Calculated properties

Formula  Symmetry  Case  Method  Result  experimental value
anti-CdI2-type Ta2C  -  +2% biaxial strain in the (0001) plane  PET-OMat-S (machine-learned potential)  cell volume per atom 14.3 A^3/atom  unstrained Ta2C (P-3m1): volume = 13.77 Å³/atom (293 K, diffraction)
Al1 As1 Ga1 Sb1  R3m, rhombohedral  -  PET-MAD-S 1.6+D3(BJ) (machine-learned potential)  elastic constant C44 30.03 GPa  -